Calculated properties

Q: What does PET-OMat-S+D3(BJ) (machine-learned potential) give for MgGeSb₂ (Pna2₁, orthorhombic) ((001) plane strained biaxially by -1%)?
A: The volume is 31 Å3/atom.

Q: What does PBE give for layered hexagonal AlN (initial structure: P63/mmc) (remark: doubtful)?
A: The ε_s is 29.
When AlN (P63mc) is measured, the static permittivity is 8.8 (at 10 GHz).

Task: estimate the PBEsol result for WP (P6̄m2, hexagonal).
Answer: near-Fermi-level density of states (DOS, window half-width ≈ 0.2 eV) 0.377 states/eV per atom, ⟨v_F⟩ 6.889 10⁵ m/s, Voigt–Reuss–Hill shear modulus 152.8 GPa, Young's modulus E in the Hill approximation 383.2 GPa, second-order elastic constant C11 394.8 GPa and second-order elastic constant C12 145.1 GPa

Task: estimate the PBE+D3(BJ) result for Mo₃LiS₆ (P3̄m1, trigonal).
Answer: density 5.097 g/cc, mean NN distance 2.425 angstrom, a 3.202 angstrom, cell parameter along the c axis 17.88 angstrom and mean distance between the S site and its first-shell neighbors 2.433 angstrom

Q: What does PBE give for Fe₅Tb₈B₁₂ (Immm, orthorhombic)?
A: The a is 3.660 angstrom, the unit cell dimension b is 7.228 angstrom and the cell parameter along the c axis is 26.18 angstrom.

Q: What does LDA give for Ni3Sn2Sb2 (C2/m) (+1.5% uniaxial strain along [001])?
A: The a is 12.00 angstrom, the unit cell dimension b is 3.961 angstrom, the cell parameter along the c axis is 5.247 angstrom, the density is 8.967 g/cc, the mean NN distance is 2.532 angstrom and the distance from nickel to the closest atom in its first coordination shell is 2.481 angstrom.

Q: What does LDA give for Mg2CdZn5O8 (Cm) (-1% biaxial strain in the (001) plane)?
A: The harmonic mean of the directional hole effective masses is 0.770 m₀, the strain energy is 1.093 meV/atom and the half-trace of the in-plane stress tensor (compression negative) is -1.473 GPa.

Q: What does r²SCAN give for PbGe₄Si₇ (Cm, monoclinic)?
A: The volume is 22 Å3/atom.

Task: estimate the PBE+D3(BJ) result for TaScSb₂Cl₂ (P2/m, monoclinic) (6 GPa).
Answer: distance from Cl to its farthest first-shell neighbor 2.513 angstrom and relative volume change -10.31 %

Task: estimate the GW (G₀W₀@PBE) result for TaYO₄ (Cmmm, orthorhombic).
Answer: theoretical energy band gap 4.3 eV
As measured, TaYO4 (phase not stated) has an optical gap of 5.1 eV (undoped, absorption and luminescence spectra).

Task: estimate the PBEsol result for NiPt₃Fe₂ (P2/m, monoclinic).
Answer: magnetic moment 1.3 Bohr magnetons per atom

Task: estimate the LDA result for O3-type CrNaO₂.
Answer: volume 10 Å3/atom

Q: What does SCAN give for ordered Ga₀.₅Al₀.₅Sb (P3m1, trigonal)?
A: The formation energy from the elements is -0.2 eV atom⁻¹.

Q: What does PBE+D3(BJ) give for ZnSiN₂ (R3m, rhombohedral) (6 GPa)?
A: The a is 3.027 angstrom, the cell parameter along the c axis is 15.41 angstrom, the density is 4.948 g/cc, the mean NN distance is 1.766 angstrom, the distance from silicon to the closest atom in its first coordination shell is 1.641 angstrom and the distance from Si to its farthest first-shell neighbor is 1.641 angstrom.

Q: What does r2SCAN+D3(BJ) give for CdSe (Fm-3m) (started as rocksalt)?
A: The relative energy vs. the wurtzite polymorph is 68.18 meV/atom.

Task: estimate the PBEsol result for AgNiAsCl (R3m) (-1.5% biaxial strain in the (0001) plane).
Answer: out-of-plane strain ε_⊥ for the (0001) orientation 1.092 %

Q: What does PBEsol+D3(BJ) give for ordered Cd₀.₅Zn₀.₅Se (R3̄m, rhombohedral) (remark: doubtful)?
A: The near-Fermi-level density of states (DOS, window half-width ≈ 0.2 eV) is 0.245 states/eV per atom.

Q: What does SevenNet-0 (machine-learned potential) give for wurtzite InP (P63mc)?
A: The volume is 26 Å3/atom.
Experiment gives InP (F-43m) a volume of 25.27 Å³/atom (diffraction).

Q: What does BLYP give for ScLiSTe (Pmm2, orthorhombic) ((001) plane strained biaxially by -3%)?
A: The strain energy is 16.21 meV/atom and the half-trace of the in-plane stress tensor (compression negative) is -3.750 GPa.

Task: estimate the PBEsol result for wurtzite AlAs (remark: without LO-TO splitting).
Answer: highest optical phonon frequency at Γ 357 cm-1
In the lab, AlAs (zinc blende, F-43m) shows a highest zone-centre phonon of 363 cm⁻¹ (Raman).

Task: estimate the PBEsol result for ordered Ge₀.₇₅Si₀.₂₅ (P3m1, trigonal) (uniaxial [112̄0] strain of +1.2%).
Answer: volume 22 Å3/atom

Q: What does PBE+D3 give for lithium niobate-type ZnGeO₃ ((0001) plane strained biaxially by +2%)?
A: The theoretical direct band gap is 0.989 eV.

Task: estimate the LDA result for Pb₂Si₃C₂Ge₃ (R3m, rhombohedral) (remark: doubtful: it includes the strain energy of another functional's geometry).
Answer: formation energy from the elements 0.5 eV atom⁻¹

Task: estimate the GFN1-xTB (tight binding) result for RuCo3Si8 (C2/m).
Answer: B_0 161 GPa

Q: What does r²SCAN give for BiIn₂Ni₆Sb (Pmm2, orthorhombic) ((100) plane strained biaxially by -1%)?
A: The near-Fermi-level density of states (DOS, window half-width ≈ 0.2 eV) is 0.542 states/eV per atom, the strain energy is 1.924 meV/atom and the half-trace of the in-plane stress tensor (compression negative) is -2.010 GPa.

Task: estimate the PBE result for OsHf (Pm3̄m, cubic) ((111) plane strained biaxially by -1%) (remark: without LO-TO splitting).
Answer: highest optical phonon frequency at Γ 157 cm-1

Q: What does r²SCAN give for ordered RuGe₀.₂₅Si₀.₇₅ (R3, rhombohedral) (uniaxial [0001] strain of +1.5%)?
A: The volume is 14 Å3/atom.

Task: estimate the PET-OMAD-S (machine-learned potential) result for defect chalcopyrite In₂ZnSe₄ ((001) plane strained biaxially by +0.75%).
Answer: volume 27 Å3/atom
When unstrained In2ZnSe4 (I-4) is measured, the volume is 26.60 Å³/atom (diffraction).

Task: estimate the vdW-DF-cx result for rutile PtO₂.
Answer: volume 11 Å3/atom

Q: What does PET-OMAD-S (machine-learned potential) give for Ruddlesden–Popper Ti₂Sr₃O₇ ((001) plane strained biaxially by -1%)?
A: The volume is 13 Å3/atom.
In the lab, unstrained Ti2Sr3O7 (I4/mmm) shows a volume of 12.92 Å³/atom (diffraction).

Q: What does PBEsol give for Ni₈CoFe₃ (Pmmm, orthorhombic) (biaxially strained by -3.6% in the (001) plane, cell otherwise fixed)?
A: The near-Fermi-level density of states (DOS, window half-width ≈ 0.4 eV) is 0.816 states/eV per atom, the spin polarization ratio near the Fermi energy is -49.96 %, the largest local spin magnetic moment μ_spin is 2.742 Bohr magnetons, the strain energy is 48.46 meV/atom and the half-trace of the in-plane stress tensor (compression negative) is -22.01 GPa.

Task: estimate the CHGNet 0.3.0 (machine-learned potential) result for Sn₂AgLi (P3̄m1, trigonal) (1 GPa).
Answer: volume 23 Å3/atom